r2SCAN run on hexagonal HfTa₂B₆ (space group P6/mmm), fixed Ta₂NbB₆ cell finished: DOS within ~0.2 eV of EF = 0.236 states/eV per atom
DD-r2SCANH run on monoclinic RbO₂Cl (space group C2/c) finished: theoretical lowest direct band-gap energy E_dir = 7.774 eV
PBEsol run on orthorhombic VMgNaO₄ (space group Cmcm) finished: mean atomic volume = 11.9 Å^3/atom
r2SCAN run on rhombohedral Ag₂ScNaCl₆ (space group R3), ε_biax = +0.75% in the (0001) plane finished: static k value = 9.4
r2SCAN run on trigonal Zn₂RbCsAs₂ (space group P3̄m1) finished: theoretical lowest direct band-gap energy E_dir = 0.729 eV
r2SCAN+D3(BJ) run on hexagonal BaLiAs (space group P6̄m2) finished: formation energy per atom = -1.14 eV per atom
SevenNet-l3i5 (machine-learned potential) run on cubic NiF₃ (space group Pm3̄m), fixed TiF₃ cell (remark: without LO-TO splitting) finished: top zone-centre optical mode = 281 cm^-1
mBEEF run on tetragonal Ni₂HfCa (space group P4/mmm) finished: DOS within ~0.2 eV of EF = 0.591 states/eV per atom, mean Fermi velocity ⟨vF⟩ = 4.167 10⁵ m/s
r2SCAN run on tetragonal In₃MgBa (space group I4̄m2), ε_biax = +1% in the (001) plane finished: DOS within ~0.2 eV of EF = 0.328 states/eV per atom, E_strained − E_unstrained = 1.470 meV atom⁻¹, mean in-plane stress (negative in compression) = 0.741 GPa
PBEsol run on orthorhombic Ga₂Au₃Cu₃ (space group Fmmm) finished: DOS within ~0.4 eV of EF = 0.317 states/eV per atom, largest normal-mode wavenumber at the simulation cell's Brillouin-zone center = 203.9 cm^-1
r2SCAN+rVV10 run on monoclinic NiTiSi₄ (space group C2/m) finished: theoretical band-gap energy = 0.00 eV
r2SCAN+D4 run on Cs3SbS3 (space group R3m) finished: me* = 0.76 m0
optB86b-vdW run on trigonal Sn₂SSeTe₂ (space group P3m1), ε_biax = +2% in the (0001) plane finished: theoretical band-gap energy = 0.00 eV
PBEsol run on hexagonal MnCd₂S₃ (space group P6₃mc) (remark: not the ground state) finished: C33 = 95.68 GPa, C44 = 14.22 GPa, maximum local spin moment = 4.244 μB, Poisson's ratio νH in the Hill approximation = 0.379, longitudinal wave speed cL in a polycrystal = 4.371 km s⁻¹, transverse sound velocity vt of the polycrystalline aggregate = 1.932 km s⁻¹
HSE06 run on monoclinic CdZnIrSr (space group Cm) finished: DOS within ~0.4 eV of EF = 0.421 states/eV per atom, formation energy referenced to the R3m phases of SrIrZn₂ and SrIrCd₂ = 53.16 meV atom⁻¹
HSEsol+SOC run on LaY4Au (space group P4/mmm) finished: mean atomic volume = 29.6 Å^3/atom
optB88-vdW run on rhombohedral InTe (space group R3̄m), ε_biax = -1.6% in the (0001) plane finished: theoretical lowest direct band-gap energy E_dir = 0.486 eV; vs measured: unstrained InTe (I4/mcm): band gap 0.22 eV (polycrystal, optical absorption)
r2SCAN run on monoclinic SrSbAs₂ (space group C2/m) finished: mean atomic volume = 28.6 Å^3/atom
PBEsol run on tetragonal Cu₂Au₃V (space group P4/mmm) (remark: not the ground state; doubtful) finished: DOS within ~0.2 eV of EF = 0.665 states/eV per atom, Hill-averaged shear modulus GH = 42.73 GPa, isotropic Young's modulus in the Voigt–Reuss–Hill (VRH) scheme = 118.8 GPa, C11 = 217.4 GPa, C12 = 148.5 GPa, C13 = 170.8 GPa
HSE06 run on hexagonal AlInHf₄ (space group P6̄m2) finished: C33 = 222.4 GPa, C44 = 63.70 GPa, Poisson's ratio νH in the Hill approximation = 0.282, longitudinal wave speed cL in a polycrystal = 4.123 km s⁻¹, transverse sound velocity vt of the polycrystalline aggregate = 2.273 km s⁻¹, elastic-constant Debye temperature TD = 273.8 K
r2SCAN run on hexagonal ZnTe (space group P6₃mc), at 4 GPa finished: theoretical band-gap energy = 2.16 eV; vs measured: ZnTe (F-43m) at ambient pressure: band gap 2.26 eV
r2SCAN run on tetragonal Zn₂Pd₃Ti (space group P4/mmm) finished: formation energy per atom = -0.60 eV per atom
LDA run on SnWO5 (space group Amm2) finished: lowest ω_opt(Γ) (< 0 if imaginary) = -88.89 cm^-1
LDA run on tetragonal SnCaP₂ (space group I4̄2d) (remark: without LO-TO splitting) finished: top zone-centre optical mode = 358 cm^-1
r2SCAN run on rhombohedral AlBiO₃ finished: mean atomic volume = 11.1 Å^3/atom
N12 run on trigonal Ti₃S₄Te₂ (space group P3̄m1) finished: DOS within ~0.2 eV of EF = 0.452 states/eV per atom
r2SCAN run on tetragonal Al₂IrRhBa (space group I4̄m2) finished: theoretical band-gap energy = 0.00 eV
HSE06 run on Cs3KH4 (space group Cmmm) finished: elastic-constant Debye temperature TD = 166.6 K
GFN1-xTB (tight binding) run on 10H-SiC (space group P3m1), at 8 GPa finished: theoretical band-gap energy = 2.29 eV; vs measured: SiC (phase not stated) at ambient pressure: band gap 3.0 eV (indirect)
OFR2 run on Cu3Ni3Sn2 (space group Fmmm), +3% biaxial strain in the (100) plane, other dimensions held finished: DOS within ~0.2 eV of EF = 0.608 states/eV per atom
SCAN run on trigonal AlAgS₂ (space group P3m1) (remark: doubtful: it includes the strain energy of another functional's geometry) finished: formation energy per atom = -0.85 eV per atom
HSE06+D3 run on trigonal HgB₂C₈N₈ (space group P3̄m1), ε_biax = -3% in the (0001) plane finished: theoretical band-gap energy = 6.33 eV